DD-PBE0 on r²SCAN+rVV10 geometries predicts that Si-doped rutile TiO₂ (1 Si replacing Ti in 8 formula units) ((110) thin film commensurately strained to MoO₂, film space group Cm) (remark: not checked against measurements; for one orientation of the dopants) has a computed energy band gap of 3.60 eV.
HSE06 on r²SCAN+rVV10 geometries predicts that polar o-ZrO₂ co-doped on the cation sublattice with Sc (3.12%) and Nb (3.12%) (no applied stress, one quasirandom Zr₃₀ScNbO₆₄ supercell, single-domain homogeneous reversal by way of the T phase (P4_2/nmc)) has a computed energy band gap (at the transition state) of 4.87 eV.
r²SCAN+rVV10 predicts that B1 MgO with 2 substitutional Ca on the Mg sublattice per 16-formula-unit supercell (one quasi-random cell, stress-free, space group Fmmm) (remark: not checked against measurements) has a computed energy band gap of 5.40 eV.
DD-PBE0 on r²SCAN+rVV10 geometries gives layered perovskite Ti₂Ca₃O₇ a computed energy band gap of 4.23 eV. In experiments on Ti2Ca3O7 (Cmc21), the band gap is 3.94 eV (single crystal, 300 K, optical absorption).
HSE predicts that polar o-phase Hf₀.₅Zr₀.₅O₂ (Pca2_1) doped with Y on 6.25% of cation sites, with 1.56% of the O sites vacant for charge compensation and a further 3.12% vacant uncompensated (zero external stress, random alloy modelled by one Hf₁₅Zr₁₅Y₂O₆₁ SQS) (remark: not checked against measurements) has a computed energy band gap (counting any defect levels) of 2.01 eV.
GGA-PBEsol gives Ti-substituted Pca2₁ Hf₀.₅Zr₀.₅O₂, 6.25% of cation sites (coherent with the (001) plane of the polar phase at +1% biaxial strain, in its own most stable orientation, one SQS supercell (Hf₁₅Zr₁₅Ti₂O₆₄)) (remark: not checked against measurements) a computed energy band gap (counting any defect levels) of 3.03 eV.
r²SCAN+rVV10 predicts that Pca2₁ Hf₀.₂₅Zr₀.₇₅O₂ with 6.25% Ba on cation sites, compensated by vacancies on 3.12% of O sites (zero external stress, random alloy modelled by one Zr₂₃Hf₇Ba₂O₆₂ SQS) (remark: not checked against measurements) has a computed energy band gap (counting any defect levels) of 4.18 eV.
HSE predicts that (Al, V) co-doped monoclinic ZrO₂ (P21/c) with 6.25% Al and 6.25% V on the cation sites (zero external stress, random alloy modelled by one Zr₂₈Al₂V₂O₆₄ SQS) (remark: not checked against measurements) has a computed energy band gap (counting any defect levels) of 3.67 eV.
HSE06 on r²SCAN+rVV10 geometries predicts that Pca2₁ ZrO₂ with 12.5% In on cation sites, compensated by vacancies on 3.12% of O sites (no applied stress, one quasirandom Zr₂₈In₄O₆₂ supercell, single-domain homogeneous reversal by way of the T phase (P4_2/nmc)) has a computed energy band gap (at the transition state) of 5.26 eV.
r²SCAN+rVV10 predicts that t-Hf₀.₅Zr₀.₅O₂:Be (P42/nmc) with 3.12% Be on the cation sublattice and 1.56% charge-compensating V_O on the O sublattice (coherent with the (001) plane of the polar phase at -2% biaxial strain, in its own most stable orientation, one SQS supercell (Zr₁₆Hf₁₅BeO₆₃)) (remark: not checked against measurements) has a computed energy band gap (counting any defect levels) of 4.60 eV.
HSE06 on r²SCAN+rVV10 geometries predicts that zinc blende Al₀.₇₅Sc₀.₂₅N doped with 2.08% Gd on the cation sites (zero external stress, random alloy modelled by one Al₃₅Sc₁₂GdN₄₈ SQS) (remark: this method missed its lab check; 4f levels left out) has a computed energy band gap (counting any defect levels) of 3.94 eV.
HSE06 on r²SCAN+rVV10 geometries gives a (100) superlattice of rutile TiO2 and HfO2 (2 and 1 cation planes in turn, stress-free, space group Pnn2) (remark: not checked against measurements; the rutile cell can't hold a distortion that may lower it) a computed energy band gap of 3.78 eV.
r²SCAN+rVV10 gives Ge-doped rutile TiO₂ (1 Ge replacing Ti in 8 formula units) ((001)-oriented film under 0% biaxial strain, space group C2/m) (remark: not checked against measurements) a computed energy band gap of 2.23 eV.
HSE06 on r²SCAN+rVV10 geometries gives wurtzite-structure ZnO with 50% of its cation sites occupied by Mg (unstressed, one Zn₂₄Mg₂₄O₄₈ SQS, uniform polarity inversion across the flat-layer hexagonal state) a computed energy band gap (at the transition state) of 3.76 eV.
HSE06 on r²SCAN+rVV10 geometries gives polar orthorhombic Hf₀.₅Zr₀.₅O₂ whose cation sites are 3.12% La and 3.12% Sc, with 1.56% of the O sites vacant to compensate (no applied stress, one quasirandom Hf₁₅Zr₁₅LaScO₆₃ supercell, single-domain homogeneous reversal by way of the T phase (P4_2/nmc)) (remark: the tetragonal structure is distorted) a computed energy band gap (at the transition state) of 5.43 eV.
HSE06 on r²SCAN+rVV10 geometries gives wurtzite-structure Al₀.₈₃Sc₀.₁₇N with 8.33% of its cation sites occupied by Ga (no applied stress, one quasirandom Al₃₆Sc₈Ga₄N₄₈ supercell, lowest-energy route found for polarity inversion of 48 f.u., path unconstrained) a computed energy band gap (at the transition state) of 4.44 eV.
DFT-LDA gives Pca2₁ Hf₀.₅Zr₀.₅O₂ with 6.25% Al on cation sites, compensated by vacancies on 1.56% of O sites (film orientation (001), -1% biaxial strain, Hf₁₅Zr₁₅Al₂O₆₃ simulation cell, one quasi-random structure) (remark: not checked against measurements) a computed energy band gap (counting any defect levels) of 3.65 eV.
r²SCAN+rVV10 predicts that wurtzite-structure ZnO with 33.3% of its cation sites occupied by Mg (film orientation (0001), -2% biaxial strain, Zn₃₂Mg₁₆O₄₈ simulation cell, one quasi-random structure) (remark: the same calculation in HSE06 missed its lab check) has a computed energy band gap (counting any defect levels) of 2.01 eV.
HSE06 on r²SCAN+rVV10 geometries gives polar orthorhombic HfO₂ whose cation sites are 6.25% Y and 3.12% Si, with 1.56% of the O sites vacant to compensate (mechanically free, single SQS configuration Hf₂₉Y₂SiO₆₃, uniform polarization flip, spacer layers turn polar and polar layers turn into spacers) (remark: includes an atom's hop to another site; another path to the same state is lower) a computed energy band gap (at the transition state) of 5.82 eV.
HSE06 on r²SCAN+rVV10 geometries gives Ti-substituted Pca2₁ HfO₂, 25% of cation sites (mechanically free, single SQS configuration Hf₂₄Ti₈O₆₄, uniform polarization flip, spacer layers turn polar and polar layers turn into spacers) a computed energy band gap (at the transition state) of 4.66 eV.
r²SCAN+rVV10 gives a bilayer of H-MoSTe (S-Mo-Te from the bottom) on MoSe2 in AbA BaB stacking (sites lettered from the bottom, anions in capitals, strained to a common lattice) (remark: not checked against measurements) a computed energy band gap of 0.56 eV.
HSE06 on r²SCAN+rVV10 geometries gives a 5-layer stack of WSe2 in AbA CaC AcA BaB AbA stacking (anion positions in capital letters, lowest atomic plane first) (remark: not checked against measurements) a computed energy band gap of 1.62 eV.
HSE06 on r²SCAN+rVV10 geometries predicts that tantalum- and nitrogen-doped tetragonal HfO₂ (space group P42/nmc) with Ta on 6.25% of the cation sites and N on 3.12% of the anion sites (zero external stress, random alloy modelled by one Hf₃₀Ta₂O₆₂N₂ SQS) (remark: not checked against measurements; the tetragonal cell is distorted, and is tetragonal only on average) has a computed energy band gap (counting any defect levels) of 5.37 eV.
r²SCAN+rVV10 gives Ta,N-codoped monoclinic Hf₀.₅Zr₀.₅O₂ (P21/c) with Ta on 3.12% of cation sites and N on 1.56% of anion sites (zero external stress, random alloy modelled by one Zr₁₆Hf₁₅TaO₆₃N SQS) (remark: not checked against measurements) a computed energy band gap (counting any defect levels) of 3.97 eV.
HSE06 on r²SCAN+rVV10 geometries predicts that layered hexagonal (held flat) Al0.75Sc0.25N with Hf on 18.8% of the cation sites and compensating vacancies on 6.25% of the cation sites (stress-free, one quasi-random Al24Sc12Hf9N48 cell) (remark: this method missed its lab check) has a computed energy band gap (counting any defect levels) of 2.69 eV.
DD-PBE0 on r²SCAN+rVV10 geometries predicts that anatase-phase TiO₂ (orthorhombic Imma film, (100) orientation, biaxial strain of -3%) (remark: not checked against measurements; its symmetry isn't settled) has a computed energy band gap of 3.48 eV.
DD-PBE0 on r²SCAN+rVV10 geometries predicts that oxygen-deficient Mg-doped rutile TiO₂ (1 Ti-site Mg and 1 O vacancy in 8 f.u.) (lowest-energy arrangement considered, (101) film with in-plane lattice parameters fixed to those of IrO₂, SG P1) (remark: not checked against measurements; for one orientation of the dopants) has a computed energy band gap of 3.64 eV.
HSE06 on r²SCAN+rVV10 geometries gives Pca2₁ ZrO₂ with 6.25% Gd on cation sites, compensated by vacancies on 1.56% of O sites (film orientation (001), -1% biaxial strain, Zr₃₀Gd₂O₆₃ simulation cell, one quasi-random structure) (remark: not checked against measurements; 4f levels left out) a computed energy band gap (counting any defect levels) of 5.09 eV.
HSE06 on r²SCAN+rVV10 geometries predicts that rocksalt Al₀.₇₅Sc₀.₂₅N co-doped with 2.08% Mg on the cation sublattice and 2.08% O on the anion sublattice (zero external stress, random alloy modelled by one Al₃₅Sc₁₂MgN₄₇O SQS) (remark: this method missed its lab check) has a computed energy band gap (counting any defect levels) of 3.05 eV.
r²SCAN+rVV10 predicts that wurtzite-structure AlN containing 16.7 at.% magnesium and 16.7 at.% titanium relative to total cations (zero external stress, random alloy modelled by one Al₃₂Mg₈Ti₈N₄₈ SQS) (remark: the same calculation in HSE06 missed its lab check) has a computed energy band gap (counting any defect levels) of 1.82 eV.
HSE06 on r²SCAN+rVV10 geometries gives antipolar orthorhombic (Pbca) HfO2 with Gd on 12.5% of the cation sites and Ta on 12.5% of the cation sites (stress-free, one quasi-random Hf24Gd4Ta4O64 cell) (remark: not checked against measurements; 4f levels left out) a computed energy band gap (counting any defect levels) of 5.03 eV.
HSE predicts that vacancy-compensated Al-doped HfO₂ (monoclinic, P21/c) with 6.25% Al on cation sites and 1.56% vacancies on O sites (zero external stress, random alloy modelled by one Hf₃₀Al₂O₆₃ SQS) (remark: not checked against measurements) has a computed energy band gap (counting any defect levels) of 5.72 eV.